DFT results

* Ag<sub>2</sub>Ba<sub>2</sub>S<sub>2</sub>Se (C2/m, monoclinic): r2SCAN calculated band gap 1.4 eV
* Cd<sub>2</sub>Mg<sub>3</sub>O<sub>5</sub> (R-3m, rhombohedral): HSE06 calculated band gap 3.3 eV
* V<sub>2</sub>CSn MAX phase: LAK calculated band gap 0.0 eV
* Ba2TaNO3 (Cmcm): evGW0@PBEsol calculated band gap 2.1 eV
* CaFeOS (P21): HSE06 calculated band gap 3.0 eV; vs measured: CaFeOS (polar hexagonal layered, CaZnOS type, P63mc): band gap 1.43 eV (powder, diffuse reflectance UV-visible spectroscopy)
* Cu<sub>2</sub>Ag<sub>3</sub> (C2/m, monoclinic): HSE06 calculated band gap 0.0 eV
* AcCsF<sub>4</sub> (P4/mmm, tetragonal): WC calculated band gap 6.2 eV
* In2GaP3 (R3): LC-ωPBE calculated band gap 6.3 eV